Calculated properties

At the HSE06 level, In2AlNAs2 [P3m1] shows a volume of 22 Å³ per atom.
According to MACE-MPA-0 (machine-learned potential), CaMnRhP$_{2}$ [I-4m2, tetragonal] ([100] axis strained by +1%, remaining dimensions unchanged) has a lowest optical phonon at the zone centre (negative if imaginary) of 142.6 cm⁻¹.
At the r2SCAN level, LaScPt$_{2}$Zn [I-4m2, tetragonal] (+1.5% (001) biaxial strain) shows a lowest optical phonon at the zone centre (negative if imaginary) of 69.21 cm⁻¹.
At the r2SCAN+D3(BJ)-ATM level, ordered MgVI$_{1.5}$Br$_{2.5}$ [Cm, monoclinic] (remark: not the ground state) shows a hole mass (harmonic mean over directions) of 2.435 m_e, a largest spin moment on one atom of 2.702 μB and an energy of mixing from MgVI4 and MgVBr4 in the P2/m structure of 7.356 meV/atom.
At the r2SCAN+D3(BJ) level, Na$_{2}$IrNi [R3m, rhombohedral] (remark: without LO-TO splitting) shows a highest zone-center phonon frequency of 222 cm⁻¹.
According to MACE-MPA-0 (machine-learned potential), ordered In$_{0.5}$Al$_{1.5}$NAs [P3m1, trigonal] has a formation energy of -0.4 eV per atom.
According to BEEF-vdW, ZrRuNiZn [F-43m, cubic] has a volume of 15 Å³ per atom.
According to LAK, Co$_{2}$AlSi [P4/mmm, tetragonal] has a net magnetic moment of 0.3 μB per atom.
According to PBEsol, ZnSiN$_{2}$ [R3m, rhombohedral] (shear strain of +2.25% between the [1-100] and [0001] directions) has a calculated smallest direct gap of 0.721 eV.
According to HSE06, MoTeS$_{4}$ [P2/m, monoclinic] has a largest spin moment on one atom of 1.886 μB.
According to AM05, Ba$_{4}$Zr$_{3}$PbO$_{12}$ [Im-3m, cubic] (remark: doubtful) has a hole mass (harmonic mean over directions) of 1.227 m_e.
In experiments on MgTe (P63mc), the volume is 32.42 Å³/atom (diffraction). According to TPSS, MgTe [F-43m] has a volume of 34 Å³ per atom.